Simulation summary

Crystal & Symmetry & System & measured & Method & Remark & Result \\
\hline
CsCl-type VTc & - & - & volume = 13.84 Å³/atom (diffraction) & MACE-MPA-0 (machine-learned potential) & - & mean atomic volume 13.8 Å^3/atom \\
Mg3Si2 & - & (100) surface slab, slab thickness of about 8 Å & - & PBEsol+D3(BJ) & - & theoretical bandgap 0.00 eV \\
HfO2 (hafnia) & P4_2/nmc & W_Hf, site fraction 1/16 & - & PBEsol & doubtful: two programs disagree under PBEsol & energy of substitution 6.25 eV \\
Ti2VSn2S10 & C2/m & - & - & rVV10 & without LO-TO splitting & highest-frequency Γ mode without LO–TO splitting 352 cm-1 \\
Cu2HfSe3 & C2/m & - & - & PBEsol & - & directionally averaged hole effective mass (harmonic mean) 0.370 mₑ; Voigt–Reuss–Hill shear modulus 26.28 GPa; VRH Young's modulus 68.20 GPa; VRH Poisson's ratio 0.298; polycrystalline P-wave velocity 3.492 km s⁻¹ \\
BiSbSeTe2 & - & P substituting for Sb in a sheet, 1 in 7 & - & r²SCAN & - & unit cell dimension a 4.253 Å; vertical distance between the top and bottom atoms 7.166 Å; mean dopant-site bond length (CN = 6) 2.949 Å; per-atom area change ΔA/A_0 -0.684 % \\
MgIrZn & - & (110) surface slab, slab thickness of about 9 Å & - & PBEsol & - & theoretical bandgap 0.00 eV \\
(100) BaLaAu4 surface & I-4m2 & slab thickness = 4.2 Å & - & r2SCAN+SOC & - & density of states within about 0.2 eV of the Fermi energy 0.625 states/eV per atom \\